Computed values

DFT-PBE predicts that a D019 WCo₃(0001) slab (thickness t = 6.1 Å) has a magnetic moment per atom of 0.41 μ_B/atom.

DFT-PBE gives BaMnAu₂ [P4/mmm] a magnetic moment per atom of 1.05 μ_B/atom.

DFT-r2SCAN predicts that a MnSe₂(001) slab [Pa3̄] (thickness t = 11.6 Å) (remark: not the ground state) has a density of electronic states g(E) within roughly 0.2 eV on either side of the Fermi level of 0.380 states/eV per atom, a spin polarization P close to the Fermi level of 26.53 % and a maximum local spin moment of 3.561 μB.

DFT-PBE gives a GaAl₂PAs₂(112̄0) slab [P3m1] (thickness t = 5.9 Å) a calculated bandgap energy of 0.33 eV.

PBEsol+D3(BJ) gives Se substituting for P in P [Cmce] (1 in 24) a density of electronic states g(E) within roughly 0.4 eV on either side of the Fermi level of 0.186 states/eV per atom.

DFT (LDA) gives a ScTaO₄(100) slab [I4̄m2] (thickness t = 5.9 Å) (remark: doubtful: it includes the strain energy of another functional's geometry) a surface formation energy of 1.20 J/m2.

DFT-PBEsol gives Sn substituting for Fe in monoclinic FePO4 [P21/c] (1 in 4) a lattice constant a of 5.570 Å, a b lattice parameter of 7.570 Å, a unit-cell edge length c of 9.334 Å, an average distance from the impurity site to the 5 nearest atoms of 2.012 Å and an atomic volume change ΔΩ/Ω_0 of 1.801 %.

DFT (LDA) gives an ultrathin sheet of Pb₃SnO₄ [Pm] (2-layer stack) a cleaving energy of 0.35 J/m2.

DFT-r2SCAN gives a (100) slab of VO₂(R) (thickness t = 6.9 Å) a density of electronic states g(E) within roughly 0.2 eV on either side of the Fermi level of 0.369 states/eV per atom, a spin polarization P close to the Fermi level of 100 % and a maximum local spin moment of 1.248 μB.

PET-MAD-S 1.6+D3(BJ) (machine-learned potential) gives the (11-20) surface of YAlN2 [P3m1] (3.4 Å film) a surface formation energy of 1.12 J/m2.

AM05 predicts that SrPtAs [P6₃/mmc] (remark: doubtful) has a density of electronic states g(E) within roughly 0.4 eV on either side of the Fermi level of 0.503 states/eV per atom.

PET-OMAD-S (machine-learned potential) predicts that a ScInN₂(001) slab [I4₁/amd] (thickness t = 4.5 Å) has a surface formation energy of 1.07 J/m2.

r²SCAN+D3(BJ) predicts that InGaSe2 [R3m] has a calculated widest band gap in the vicinity of the Fermi level of 0.749 eV and a calculated E_LUMO − E_HOMO of 0.749 eV.

Experiment gives Co (cubic close-packed (fcc), nanocrystalline, Fm-3m) an ordered moment of 1.8 μB (film, 21.6 nm, for Co, 300 K, SQUID magnetometry). BLYP predicts that Co [Fm3̄m] has a density of electronic states g(E) within roughly 0.2 eV on either side of the Fermi level of 1.173 states/eV per atom, an average Fermi velocity of 3.745 10⁵ m/s, a spin polarization P close to the Fermi level of -74.87 % and a maximum local spin moment of 1.709 μB.

DFT-r2SCAN gives the point defect Ca_Cu× in CaCuF₄ [I4/mcm] (supercell size: 24 atoms) a total spin magnetic moment of the cell of 3 μB and a maximum local spin moment of 0.762 μB.

DFT-PBE gives Cu₃Ni₃SeS₅ [P3m1] (remark: doubtful: it includes the strain energy of another functional's geometry) a mixing enthalpy with respect to P3m1 CuNiS₂ and P3m1 CuNiSe₂ of 14.05 meV atom⁻¹.

DFT-r2SCAN predicts that an AlB₂N₂P(100) slab [Imm2] (thickness t = 5.3 Å) (remark: doubtful: it includes the strain energy of another functional's geometry) has a surface formation energy of 0.52 J/m2.

When TlInSe2 (I4/mcm) is measured, a = 8.075 Å and the density is 7.18 g/cm³ (tetragonal, single crystal, 293 K). DFT-PBEsol gives TlSe-type TlInSe₂ a lattice constant a of 7.967 Å, a unit-cell edge length c of 6.797 Å, a mass per unit volume of 7.345 g/cc, a ⟨d_NN⟩ of 2.811 Å and a shortest interatomic distance d_min of 2.617 Å.

WC predicts that TiMoFe₂ [P4/mmm] has a magnetic moment per atom of 0.45 μ_B/atom.

DFT-PBE predicts that the point defect V_Ge× (next to 1 C) in Ge₃C [R3m] (germanium-rich, 28 atoms/cell) has a formation energy of -0.03 eV.

DFT-PBEsol predicts that a VNiSi(110) slab [F4̄3m] (thickness t = 5.7 Å) has a surface formation energy of 2.23 J/m2.

PET-MAD-S 1.6 (machine-learned potential) gives the point defect Si_Al (site 1 of 4) in CuAl₇ [C2/m] (1 out of 21) a ΔE_sub of 0.53 eV.

In experiments on GaP (P63mc), the band gap is 2.19 eV (nanostructure, film, 10 K, photoluminescence excitation). HSE06@PBE gives the (11-20) surface of wurtzite GaP [P63mc] (7.7 Å film) a calculated bandgap energy of 2.43 eV.

DFT-r2SCAN predicts that the point defect Sn_As (site 3 of 3) in Al₂PAs [Cm] (8.33% Sn doping) has a maximum local spin moment of 0.118 μB.

DFT-r2SCAN gives Pd₄Se₇S [R3] (remark: doubtful: it includes the strain energy of another functional's geometry) an enthalpy of formation of -0.28 eV per atom.

DFT-HSE06 predicts that an ultrathin sheet of MoSTe [R3m] (number of layers: 1) (remark: doubtful) has an E_vac − E_VBM of 6.27 eV.

Experimentally, Ge (Fd-3m) has a bulk modulus of 77 GPa (diamond cubic). Tersoff (force field) predicts that Ge has a bulk modulus B of 76 GPa.

PBE0 gives InGa₃Se₄ [P3m1] a calculated widest band gap in the vicinity of the Fermi level of 2.126 eV and a calculated E_LUMO − E_HOMO of 2.126 eV.

DFT-PBE gives Sc4AlInN6 [Cm] a mass per unit volume of 4.983 g/cc, a ⟨d_NN⟩ of 2.202 Å, a lattice constant a of 16.44 Å, a b lattice parameter of 3.167 Å, a unit-cell edge length c of 5.499 Å and a conventional unit cell angle β of 109.2 °.

DFT-r2SCAN gives a GaInAsBi(112̄0) slab [P3m1] (thickness t = 4.3 Å) an E_vac − E_VBM of 5.11 eV.

In the lab, Bi (R-3m) shows a work function of 4.22 eV (relatively uncertain, photoemission). DFT-PBE gives an alpha-Bi(0001) slab (thickness t = 11.5 Å) a work function Φ of 4.02 eV.

LAK gives HfNbTa4Si12 [I222] a density of electronic states g(E) within roughly 0.4 eV on either side of the Fermi level of 0.258 states/eV per atom.